Computed values

trigonal barium disilicide (P-3m1) by GGA-PBEsol => basal-plane resistivity due to electron-phonon scattering at 300 K 22.77 uOhm cm, phonon resistivity ρ_ph parallel to c at T = 300 K 41.90 uOhm cm, electron-phonon interaction constant lambda 0.423, mean free path of electrons at 300 K 7.771 nm
ordered In0.25Ga0.5Al0.25As (I-42m) by GGA-PBEsol => E_form -0.3 eV per atom
Cs2RbTlF4 (P2/m) by r²SCAN => volume 24 A^3/atom
SrLaCo2N2 (P-4m2), on the lattice of SrLaRh2N2 by DFT-LDA => net spin moment 0.0 Bohr magnetons per atom
KAlSi (P-6m2) by GGA-PBEsol => E_form 0.0 eV per atom
ordered Mg0.5Zn0.5S (P-4m2), ε_biax = +2% in the (001) plane by PET-OMat-S (machine-learned potential) => elastic strain energy 3.745 meV/atom, mean in-plane stress (negative in compression) 1.368 GPa
AgAlS2 (silver aluminum sulfide) (P-4m2) by GGA-PBEsol => static k value 8
NiCu3Ga2 (P-3m1) by rev-vdW-DF2 => average DOS within approximately ±0.2 eV of the Fermi level 0.517 states/eV per atom
Ti4Fe (I4/m), at 3 GPa by r²SCAN => min. optical phonon freq. at Γ (imag. as negative) 87.02 1/cm
PdGaIn4 (P4/mmm) by PET-OMat-S (machine-learned potential) (remark: without LO-TO splitting) => highest optical phonon frequency at Γ 150 1/cm
hexagonal sodium phosphide (P63/mmc) by BLYP => E_form -0.5 eV per atom [measured: formation enthalpy = -32 kcal/mol (Na3As type)]
α-Sr2VO4 (I4/mmm), (100) biaxial strain, ε_∥ = +2.4%, ε_⊥ = 0 by MACE-MPA-0 (machine-learned potential) (remark: without LO-TO splitting) => highest optical phonon frequency at Γ 437 1/cm [measured: unstrained Sr2VO4 (I4/mmm): highest zone-centre phonon = 605 cm⁻¹ (polycrystal, 280 K, Lorentz fit to infrared reflectivity)]